* Ge1 Pb1 Pt2 Zr2 [No. 160]: DFT (PBEsol) volume per atom 20.7 A^3/atom
* cinnabar-type HgSe: r2SCAN meta-GGA computed smallest direct gap 1.294 eV [measured: HgSe (F-43m): band gap = 0.0 eV (zero-gap material)]
* TaCuGa2 [P4/mmm]: DFT-LDA min. optical phonon freq. at Γ (imag. as negative) 109.5 1/cm
* O5 S1 W2 [No. 99]: DFT (PBEsol) bulk modulus B0 49 GPa
* Te1 Zn1, -1% (001) biaxial strain: DFT (PBEsol) (remark: without LO-TO splitting) highest optical phonon frequency at Γ 185 1/cm [measured: unstrained Te1 Zn1 (zinc blende, F-43m): highest zone-centre phonon = 177 cm⁻¹ (single crystal, 300 K, off-resonance Raman)]
* Hg3NI3 [Pm]: DFT (PBEsol) min. optical phonon freq. at Γ (imag. as negative) 15.99 1/cm
* Al2 Cu4 Ti1 Zn1 [No. 123]: HSE06 hybrid DFT (remark: without LO-TO splitting) highest optical phonon frequency at Γ 324 1/cm
* Br4 Cs1 Li3 [No. 221]: DFT (PBEsol) bulk modulus B0 19 GPa
* Ga1 Ni1 Pt1 [No. 194]: DFT (PBEsol) elastic tensor component C44 55.51 GPa, νH 0.344, longitudinal wave velocity of the polycrystalline aggregate 4.790 km s⁻¹, vt (polycrystal) 2.336 km s⁻¹, elastic Debye temperature θD 332.2 K
* MoCoSi [P-62m], on the lattice of TiCoSi: HISS (remark: doubtful: the average over energy may be far from the value at the Fermi level itself, and can even change the other way) D(E) averaged from about 0.2 eV below to about 0.2 eV above EF 0.422 states/eV per atom
* C1 N5 Ti4 V2 [No. 156]: SCAN D(E) averaged from about 0.4 eV below to about 0.4 eV above EF 0.420 states/eV per atom
* Al3 Ir1 La1 [No. 107], lattice fixed to that of LaIrGa3: N12 D(E) averaged from about 0.2 eV below to about 0.2 eV above EF 0.622 states/eV per atom
* HfPtZn4 [P6/mmm]: MACE-MPA-0 (machine-learned potential) volume per atom 15.5 A^3/atom
* full-Heusler VRu2Si: DFT-LDA (remark: not the ground state) net magnetization 0.16 μB/atom
* Heusler NbRu2Ga [No. 225]: HISS volume per atom 14.3 A^3/atom
* Al1 In1 P2 [No. 25]: PET-OMAD-S (machine-learned potential) elastic Debye temperature θD 359.4 K